formula	space group	case	method	remark	result	measured
CdZnSb₃I	Cc	-	LDA	-	cell volume per atom 30 Å³ per atom	-
ordered Ta₀.₂₅Nb₀.₇₅N	Pmm2	-	r2SCAN	-	cell parameter a 2.966 Å; cell length b 5.592 Å; c 5.137 Å	-
MgZnSe2	R3m	(11-20) surface, 8.3 Å film	PBE	-	ionization energy 6.0 eV	-
Ti₂HfCN₂	Immm	-	PET-OMat-S (machine-learned potential)	-	cell volume per atom 11 Å³ per atom	-
TlInS₂-III	-	(112̄0) face, 7.7-Å-thick slab	LDA	-	calculated minimum direct band gap 1.312 eV	bulk TlInS2 (layered, C2/c): smallest direct gap = 2.58 eV (10 K, absorption and reflection spectroscopy)
ordered In₀.₅Ga₀.₅Se	P3̄m1	-	PBE+D3(BJ)	without LO-TO splitting	top zone-centre optical mode 264 1/cm	-
HfNbS₄	P3̄m1	substitutional Ta on the Nb site, substituted fraction x = 1/4	r2SCAN+rVV10	-	substitution energy 0.0 eV	-
ordered Sc₀.₈Al₀.₂N	C2/m	(100) face, 18.0-Å-thick slab	PBEsol	-	vacuum work function 3.2 eV	-
Hf₂ZrSe₄Te₂	P3m1	substitutional I on the Se site (site 4 of 4), substituted fraction x = 1/16	LDA	-	DOS near EF (about ±0.4 eV) 0.297 states/eV per atom	-
TiO2-II	Pbcn	-	PBEsol	-	formation energy -3.1 eV/atom	TiO2 (phase not stated): formation enthalpy = -912 kJ/mol (298 K)
TiSiC2	R3m	Hf substituting for Ti, under -1% of biaxial strain in the (0001) plane (on the ordered crystal's own axes), 1 in 16	HSE06	-	calculated maximum gap around the Fermi energy 2.092 eV; calculated HOMO-LUMO energy gap ΔEHL 2.092 eV	-
r-BN	R3m	sheet, 1 layer	LDA	-	ionization energy 6.1 eV	-
Sn₂Si₄C₅Ge	Cm	-	PBEsol	-	formation energy 0.4 eV/atom	-
CdMgW2O8	P2	neutral O interstitial, 24-atom cell	HSE06@PBE	-	calculated maximum gap around the Fermi energy 4.350 eV; calculated HOMO-LUMO energy gap ΔEHL 4.350 eV	-
Si₄C₂SnGe	I4̄	-	PBEsol	-	D_calc 4.316 g/cc; avg. NN distance rNN 2.069 Å; cell parameter a 5.102 Å; c 9.686 Å; average distance from Ge to its 4 nearest neighbors 2.409 Å; average distance from Sn to its 4 nearest neighbors 2.509 Å	-
LiAuSn	P6₃/mmc	(112̄0) face, 9.5-Å-thick slab	SevenNet-l3i5 (machine-learned potential)	-	surface formation energy 0.4 J m⁻²	-
AuInSn	C2/m	-	LDA (VWN)	-	DOS near EF (about ±0.2 eV) 0.388 states/eV per atom	-
kotoite (Mg₃B₂O₆)	-	substitutional In on the Mg site (site 2 of 2), substituted fraction x = 1/12	SCAN	doubtful: it includes the strain energy of another functional's geometry	substitution energy 5.9 eV	-
Li₄Zn₄AsP₃	P4̄3m	substitutional C on the As site, substituted fraction x = 1/4	r2SCAN+rVV10	doubtful	substitution energy 3.4 eV	-
L10 NiFe	P4/mmm	(101) face, 10.1-Å-thick slab	PBEsol	-	DOS near EF (about ±0.2 eV) 0.887 states/eV per atom; spin polarization around the Fermi energy -55.14 %; maximum site-projected spin moment 2.733 μ_B	-
Cd₂HgSeTe₂	P3m1	(112̄0) face, 6.8-Å-thick slab	SCAN	-	E_vac − E_CBM 4.2 eV	-
zinc-blende Si₀.₅Ge₀.₅	-	neutral interstitial F, Si-rich environment, 32 atoms per supercell	PBEsol	-	formation enthalpy -1.4 eV	-
ordered In₀.₇₅Ga₀.₂₅Se	-	substitutional Sn on the In site (site 3 of 3) in a sheet, 16.7% Sn-doped	PBEsol+D3	-	vacuum work function 4.3 eV	-
Ti₂WSi₆	C2/m	-	PW91	-	calculated band-gap energy 0.0 eV	-
AlB₅N₆	Cm	isolated sheet, 1-layer	rev-vdW-DF2	-	avg. NN distance rNN 1.488 Å; thickness excluding van der Waals radii 3.238 Å; cell parameter a 4.533 Å	-
FePt₂Ni	Pmmm	(110) face, 8.6-Å-thick slab	optB88-vdW	-	vacuum work function 5.2 eV	-
ordered Ga₀.₂₅Al₀.₇₅As	P3̄m1	(112̄0) face, 5.6-Å-thick slab	PET-OMAD-S (machine-learned potential)	-	surface formation energy 0.7 J m⁻²	-
rock-salt YN	-	-	WC	-	isotropic aggregate VP 7.570 km s⁻¹; transverse sound velocity vt of the polycrystalline aggregate 4.625 km s⁻¹; Debye temperature from elastic constants 625.5 K	-
HfTi₂Nb₃C₃N₃	Cm	-	PBEsol	-	D_calc 8.235 g/cc; avg. NN distance rNN 2.146 Å; cell parameter a 13.50 Å; cell length b 3.107 Å; c 6.234 Å; angle between the a and c axes of the conventional cell 103.3 degrees	-
ordered W₀.₅Mo₀.₅	Cmmm	-	PET-OMAD-S (machine-learned potential)	-	formation energy 0.0 eV/atom	-
HfNbC₂	P4/mmm	(110) face, 9.1-Å-thick slab	RPBE	doubtful: it includes the strain energy of another functional's geometry	surface formation energy 1.2 J m⁻²	-
Sc3Al2N5	Immm	-	PET-OMat-S (machine-learned potential)	-	bulk modulus B 206 GPa	-